HSE06 hybrid DFT predicts that the (100) surface of In4AlP4As (space group I-4m2) (4.1 Å film) has a calculated VBM–CBM gap of 2.23 eV.
DFT (PBEsol) predicts that a neutral vacant O site (VO) (site 1 of 2) in lithium ruthenium oxide LiRuO$_3$ (space group #12) (supercell size: 30 atoms, reference: pure elements) has an E$_{form}$ of 3.12 eV.
SevenNet-l3i5 (machine-learned potential) gives the chromium copper telluride Cr$_4$CuTe$_8$ (space group #216) a ΔH$_f$ of -0.24 eV atom⁻¹.
PBE0 predicts that ReGe$_5$N$_6$O$_3$ (space group #1) (dopants on nearby sites) (remark: doubtful: it includes the strain energy of another functional's geometry) has a pairwise interaction energy ΔE$_{int}$ (positive = repulsive) of -0.958 eV.
DFT (PBEsol) predicts that Pd substituting for Ge in Zr2TiGeO8 (space group P2) (1 in 4) has a calculated largest spacing between adjacent energy levels near the Fermi level of 1.824 eV and a calculated energy separation between the highest filled and lowest empty states of 1.824 eV.
r²SCAN+rVV10 predicts that a (001)-oriented surface of ytterbium nickel arsenide YbNi$_4$As$_2$ (space group #136) (5.5 Å thin film) has a workfunction of 4.11 eV.
r2SCAN meta-GGA predicts that the Hf-Ir-Co-In compound HfIrCoIn (space group #216) has a near-Fermi-level density of states (DOS, window half-width ≈ 0.4 eV) of 0.299 states/eV per atom, a degree of spin polarisation around E$_F$ of 66.80 % and a highest spin magnetic moment among all atomic sites of 1.329 μ_B.
HSE06 hybrid DFT gives a Zn dopant on an Al site (ZnAl) (site 4 of 4) in indium aluminum phosphide InAl$_2$P$_3$ (space group #156) (site fraction 1/16) a calculated largest spacing between adjacent energy levels near the Fermi level of 1.929 eV and a calculated energy separation between the highest filled and lowest empty states of 0.000 eV.
rev-vdW-DF2 predicts that the (100) surface of TiBi2 (space group Fddd) (8.6 Å film) (remark: doubtful: it includes the strain energy of another functional's geometry) has a surface energy σ of 0.79 J/m^2.
HSE06 hybrid DFT predicts that the (100) surface of Cd3Hg2S3Se2 (space group C2) (14.1 Å film) has a mean nearest-neighbour distance of 2.481 Å, a slab thickness between the outermost nuclei of 13.83 Å and a closest atom–atom distance of 2.298 Å.
r2SCAN meta-GGA gives the In-Al compound InAl$_2$ (space group #164) a lattice parameter along the a axis of 3.021 Å and a lattice constant c of 7.372 Å.
SCAN+rVV10 gives Pd substituting for Sn in A15 Nb3Sn (space group Pm-3n) (1 in 8) a near-Fermi-level density of states (DOS, window half-width ≈ 0.4 eV) of 1.052 states/eV per atom.
HSE06 hybrid DFT gives Mo substituting for Ti in TiS (space group P-6m2) (1 in 18) a near-Fermi-level density of states (DOS, window half-width ≈ 0.4 eV) of 0.223 states/eV per atom.
r²SCAN+rVV10 predicts that the (010) surface of CoCrP2 (space group Pmc21) (11.5 Å film) has a net magnetic moment μ of 0.50 μB/atom.
vdW-DF2 predicts that a (110)-oriented surface of Ta-Rh-Ga compound TaRh$_2$Ga (space group #123) (6.1 Å thin film) has a workfunction of 4.76 eV.
r2SCAN meta-GGA predicts that a neutral native N interstitial (N$_{i}$) in Hf$_3$N$_2$O$_3$ (space group #36) (32-atom host supercell) has a total spin moment m$_s$ of the cell of 1 μ_B and a highest spin magnetic moment among all atomic sites of 0.229 μ_B.
HISS predicts that a P dopant on a Se site (PSe) (3-fold site) in Sr$_2$GeSe$_4$ (space group #40) (site fraction 1/16) has a calculated largest spacing between adjacent energy levels near the Fermi level of 1.741 eV, a calculated energy separation between the highest filled and lowest empty states of 1.741 eV, a total spin moment m$_s$ of the cell of 1 μ_B and a highest spin magnetic moment among all atomic sites of 0.444 μ_B. Experiment gives undoped Sr2GeSe4 (Ama2) a band gap of 2.0 eV (optical).
HSE06 hybrid DFT predicts that a (100)-oriented surface of CuIn$_2$PSe$_2$ (space group #119) (4.1 Å thin film) has a calculated VBM–CBM gap of 1.43 eV.
r²SCAN+rVV10 predicts that a (100)-oriented surface of Hf-Co-In compound Hf$_2$Co$_2$In (space group #127) (7.1 Å thin film) has a surface energy σ of 2.23 J/m^2.
AM05 predicts that H substituting for O in akimotoite (MgSiO3) (space group R-3) (1 in 42) has a total spin moment m$_s$ of the cell of 0.999 μ_B and a highest spin magnetic moment among all atomic sites of 0.153 μ_B.
LAK predicts that a neutral Al-on-As antisite (AlAs) in AlB$_4$N$_4$As (space group #119) (50-atom host supercell) has a calculated largest spacing between adjacent energy levels near the Fermi level of 1.650 eV and a calculated energy separation between the highest filled and lowest empty states of 0.000 eV.
DFT (PBEsol) predicts that a film with its surfaces parallel to the (110) planes of Ti-Nb-Mn-Ru compound TiNbMnRu (t ≈ 9 Å, outermost Mn atoms replaced with Co) has a workfunction of 4.53 eV.
r2SCAN meta-GGA gives CoAgCu (space group C2/m) a lattice parameter along the a axis of 8.616 Å, a length of lattice vector b of 2.689 Å, a lattice constant c of 7.509 Å, a crystallographic density D$_x$ of 9.552 g/cm³, a mean nearest-neighbour distance of 2.506 Å and a conventional-cell β of 113.0 deg.
HSE06 hybrid DFT predicts that the uranium iridium boride UIr$_3$B$_2$ (space group #191) has a near-Fermi-level density of states (DOS, window half-width ≈ 0.4 eV) of 0.239 states/eV per atom, a degree of spin polarisation around E$_F$ of 9.30 % and a highest spin magnetic moment among all atomic sites of 2.068 μ_B.
PBEsol+DMFT predicts that the manganese zirconium selenide Mn$_2$ZrSe$_4$ (space group #2) has a largest long-lived d-shell local moment in the paramagnetic state of 4.442 μ_B and a maximum short-time (τ = 0) d-shell moment of 4.490 μ_B.
HSE06 hybrid DFT gives the rhodium silver fluoride RhAg$_2$F$_8$ (space group #12) (remark: doubtful: it includes the strain energy of another functional's geometry) a ΔH$_f$ of -1.32 eV atom⁻¹.
r2SCAN meta-GGA gives the magnesium cadmium sulfide MgCdS$_2$ (space group #8) a crystallographic density D$_x$ of 3.482 g/cm³, a mean nearest-neighbour distance of 2.469 Å, a lattice parameter along the a axis of 13.52 Å, a length of lattice vector b of 4.083 Å, a lattice constant c of 7.049 Å and a conventional-cell β of 100.1 deg.
r²SCAN+D3(BJ)-ATM predicts that a neutral vacant Al site (VAl) in aluminum sulfide Al$_2$S$_3$ (space group #109) (40-atom host supercell) has a calculated energy separation between the highest filled and lowest empty states of 1.024 eV.
PET-OMAD-S (machine-learned potential) gives a (100)-oriented surface of SrAu$_2$SiSe$_4$ (space group #23) (13.1 Å thin film) a surface energy σ of 0.47 J/m^2.
r2SCAN meta-GGA predicts that a (10-10)-oriented surface of lanthanum cobalt gallium germanide La$_3$CoGa$_3$Ge$_2$ (space group #189) (6.2 Å thin film) has a workfunction of 2.94 eV.
r²SCAN+D4 gives a (110)-oriented surface of Ca-Ga compound Ca$_5$Ga (space group #123) (10.6 Å thin film) a near-Fermi-level density of states (DOS, window half-width ≈ 0.2 eV) of 0.866 states/eV per atom.
HSE06 hybrid DFT predicts that the (110) surface of Co2GaAl (space group Fm-3m) (4.0 Å film) (remark: doubtful: the cells may be in different spin or electronic states, so their differences needn't come from the stated change) has a workfunction of 4.30 eV.